DFT results

Q: What does PBEsol give for cubic NbSi (F$\bar{4}$3m)?
A: The atomic volume is 23.2 Å^3/atom.

Q: What does PET-MAD-S 1.6 (machine-learned potential) give for Li6UO6 (R-3m) (+1% biaxial strain in the (0001) plane)?
A: The atomic volume is 11.7 Å^3/atom.
In the lab, unstrained Li6UO6 (R-3m) shows a volume of 11.35 Å³/atom (diffraction).

Task: estimate the r2SCAN result for Zr2RuPt3Si4 (P-4m2) (at 10 GPa).
Answer: atomic volume 15.3 Å^3/atom

Task: estimate the HSE06 result for tetragonal Mg$_{3}$NbAu$_{4}$ (P4/mmm).
Answer: atomic volume 17.5 Å^3/atom

Task: estimate the EAM (force field) result for orthorhombic Ti$_{3}$MoAl$_{2}$ (Cmmm) (-1.5% biaxial strain in the (100) plane).
Answer: atomic volume 17.2 Å^3/atom

Q: What does SevenNet-0 (machine-learned potential) give for ReNiSn (P-43m) (at 20 GPa)?
A: The atomic volume is 15.6 Å^3/atom.

Task: estimate the SevenNet-0 (machine-learned potential) result for orthorhombic Pb$_{2}$Hg$_{3}$SeTe$_{4}$ (Immm).
Answer: atomic volume 31.0 Å^3/atom

Task: estimate the r2SCAN result for monoclinic Y$_{2}$Ag$_{2}$ZrSnS$_{8}$ (C2/m).
Answer: atomic volume 23.8 Å^3/atom